Calculated properties

compound; symmetry; case; theory; result; measured
Ge2SbInS5; P3m1; -; rVV10; "density ρ 4.410 g/cm3; mean nearest-neighbour distance 2.689 angstrom; a-axis lattice constant 3.910 angstrom; cell parameter along the c axis 15.42 angstrom; mean first-shell distance at the S site 2.763 angstrom"; -
MoWSe3Te; P3m1; -4.5% [1-100] uniaxial strain; SevenNet-l3i5+D3(BJ) (machine-learned potential); "E_strained − E_unstrained 12.58 meV atom⁻¹; uniaxial tensile stress (negative in compression) -4.168 GPa"; -
W4Ti; Fmmm; (001) biaxial strain, ε = +1.6%; GGA-PBEsol; "density of electronic states g(E) within roughly 0.2 eV on either side of the Fermi level 0.703 states/eV per atom; E_strained − E_unstrained 11.36 meV atom⁻¹; mean in-plane stress (negative in compression) 7.111 GPa"; -
wurtzite ZnO; P63mc; -; rigid-ion Morse (force field); "C44 43.19 GPa; Poisson's ratio νH in the Hill approximation 0.380; polycrystalline P-wave velocity 5.909 km/s; transverse acoustic velocity vT in polycrystalline form 2.597 km/s; Debye temperature from elastic wave velocities 385.3 K"; C44 42.47 GPa (single crystal, 300 K), Poisson's ratio 0.345 (isotropic average of measured elastic constants), longitudinal speed of sound 6400 m/s (hexagonal, point group 6mm, single crystal, extensional mode), transverse speed of sound 2.84 km/s (293 K), Debye temperature 416 K
Pb2LaBa3; Immm; -; MACE-MPA-0 (machine-learned potential); enthalpy of formation -0.4 eV per atom; -
ZnMg6O7; R-3m; (11-20) biaxial strain, ε = +0.5%; PET-OMAD-S+D3(BJ) (machine-learned potential); average volume per atom 9 A^3/atom; -
ordered In0.5Ga0.5P; Cm; -; GGA-PBE; average volume per atom 24 A^3/atom; -
PbZrO3 (lead zirconate); Amm2; +2.4% biaxial strain parallel to (001), zero out-of-plane strain; GGA-PBE; "E_strained − E_unstrained 15.80 meV atom⁻¹; mean in-plane stress (negative in compression) 6.745 GPa"; -